Calculated properties

In the lab, SnSe (orthorhombic (GeS-type, Pnma)) shows a smallest direct gap of 1.07 eV (single crystal, 20 K, photoreflectance). With HSE, we obtain for SnSe (stannous selenide) [I4/m] a calculated direct gap Eg,dir of 1.792 eV.
With GGA-PBEsol, we obtain for ordered CdS0.25Se0.5Te0.25 [I-42m] (remark: doubtful) a total (electronic + ionic) dielectric constant of 11.7.
Calculations on titanium cobalt iridium phosphide (Ti4Co3IrP4) [P-43m] (at the lattice parameters of Ti4Co3IrAs4) with mBJ yield a median ħω of optical transitions of 3.188 eV.
With HSEsol, we obtain for BaSn6 [Cmcm] a mean atomic volume of 32.9 Å^3/atom.
With GGA-PBEsol, we obtain for CoAgCu5 intermetallic [R3m] a total magnetic moment per atom of 0.23 μB per atom.
Calculations on lanthanum silver selenide (La5AgSe8) [I-4] with PET-MAD-S 1.6 (machine-learned potential) yield an enthalpy of formation of -2.10 eV atom⁻¹.
With evGW0@r2SCAN, we obtain for BaMgC2N4 [R-3m] a calculated direct gap Eg,dir of 4.441 eV.
With rMS-RPBEl, we obtain for AuPd2NiSn2 [P3m1] a calculated band gap of 0.00 eV.
Calculations on GaAlSb2 [P3m1] with r²SCAN yield a hole eff. mass (directional harmonic avg.) of 0.142 m0.
Calculations on MnPdN2 [I-42d] (-2.4% uniaxial strain along [100]) with PET-MAD-S 1.6 (machine-learned potential) yield a strain energy per atom of -1.495 meV atom⁻¹ and a σ (uniaxial, tension positive) of -0.299 GPa.
With optB88-vdW, we obtain for Ag4ZnCdO8 [F-43m] (on the lattice of Cu4ZnCdO8) (remark: doubtful: the cells may be in different spin or electronic states, so their differences needn't come from the stated change) a calculated band gap of 0.00 eV.
Calculations on Cu9AuSn2 intermetallic [P4/mmm] with r²SCAN yield a minimum optical phonon frequency ω_min at the Γ point (imaginary modes negative) of 63.56 cm⁻¹.
With PET-OMat-S (machine-learned potential), we obtain for Ta3Co7NiAl [P3m1] (remark: without LO-TO splitting) a highest phonon wavenumber at q = 0 (without LO–TO splitting) of 374 cm⁻¹.
Calculations on Hf3Pd2In3 intermetallic [P-62m] with r2SCAN+SOC yield a calculated band gap of 0.00 eV.
Measurements on TiSi2 (P6422) find a = 4.71, c = 6.53 Å (film, convergent-beam electron diffraction with pattern matching). Measurements on unstrained TiSi2 (orthorhombic, Fddd) find a density of 3.9 g/cm³. With r²SCAN, we obtain for C40 titanium disilicide [P6222] (+2% biaxial strain parallel to (10-10)) a c of 6.693 Å, a density of 3.979 g cm⁻³, an avg. NN distance rNN of 2.606 Å, a shortest center-to-vertex distance in the Si coordination polyhedron of 2.594 Å, a longest center-to-vertex distance in the Si coordination polyhedron of 2.811 Å and a strain along the (10-10) plane normal of -0.489 %.
Calculations on tin lead titanium oxide (SnPbTi2O6) [Amm2] with MACE-MPA-0 (machine-learned potential) yield a mean atomic volume of 13.3 Å^3/atom.